Computed values

formula	symmetry	system	functional	remark	result	observed
Si3C	Imm2	(110) surface, 9.7 Å film	LDA	-	work function 4.65 eV	-
inverse Heusler Mn<sub>2</sub>RuSi (110)	-	4.0 Å thick	PBEsol	-	surface energy 2.82 J/m2	-
barium titanate (BaTiO<sub>3</sub>)	Amm2	N<sub>O</sub> (next to 2 Ti), 1 out of 18	PBE	-	substitution energy 5.01 eV	-
CdTeMoO<sub>6</sub>	P-42<sub>1</sub>m	-	HSE06@PBE	-	theoretical smallest direct gap 4.646 eV	band gap = 3.59 eV (tetragonal)
MgCdS<sub>2</sub>O<sub>8</sub>	Amm2	-	LDA	doubtful	hole mass (harmonic mean over directions) 2.908 m_e	-
Cd<sub>2</sub>Hg<sub>2</sub>SSe<sub>3</sub>	Pm	-	PBEsol	-	bulk modulus 53 GPa	-
InGa3SbP3	R3m	-	LDA	-	Vickers hardness (empirical estimate) 6.152 GPa; longitudinal speed of sound in a polycrystal 5.106 km/s; transverse speed of sound in a polycrystal 2.881 km/s; elastic Debye temperature 336.6 K	-
ScVSi<sub>2</sub>	Pmn2<sub>1</sub>	-	PET-OMAD-S (machine-learned potential)	-	bulk modulus 134 GPa	-
cadmoselite (cadmium selenide)	-	-	PET-OMAD-S (machine-learned potential)	-	elastic constant C44 12.45 GPa; Poisson's ratio (Hill average) 0.373; longitudinal speed of sound in a polycrystal 3.528 km/s; transverse speed of sound in a polycrystal 1.587 km/s; elastic Debye temperature 175.1 K	C44 = 13.2 GPa, Poisson's ratio = 0.38 (polycrystal, 295 K, from pulse-echo speeds of sound), longitudinal speed of sound = 3.68 km/s (polycrystal, 295 K, ultrasonic pulse-echo), transverse speed of sound = 1.54 km/s (single crystal, 300 K, piezoelectrically active shear mode), Debye temperature = 181 K
ZrTiN<sub>2</sub>I<sub>2</sub>	Pmm2	two-dimensional crystal, 2L	HSE06	doubtful	electron affinity 4.62 eV	-
LiGaVS<sub>4</sub>	Imma	-	PBEsol	-	density of states within about 0.4 eV of the Fermi level 0.459 states/eV per atom; spin polarisation near the Fermi level 67.56 %; largest spin moment on one atom 0.946 μB	-
tetragonal WSi2	I4/mmm	Al substituting for Si, 1 in 18	LDA	doubtful	density of states within about 0.4 eV of the Fermi level 0.163 states/eV per atom	-
HfZrS2TeSe	-	sheet	PBEsol	-	formation energy -1.32 eV/atom	-
delta′-niobium nitride (10-10)	-	10.3 Å thick	SevenNet-l3i5 (machine-learned potential)	-	surface energy 2.02 J/m2	-
Ge<sub>5</sub>Si<sub>2</sub>C<sub>3</sub> (11-20)	R3m	5.2 Å thick	LDA	-	work function 4.79 eV	-
Li2RhPtGa4	R-3m	neutral Li vacancy, 32-atom cell, from the pure elements	PET-OMat-S (machine-learned potential)	-	formation energy 0.59 eV	-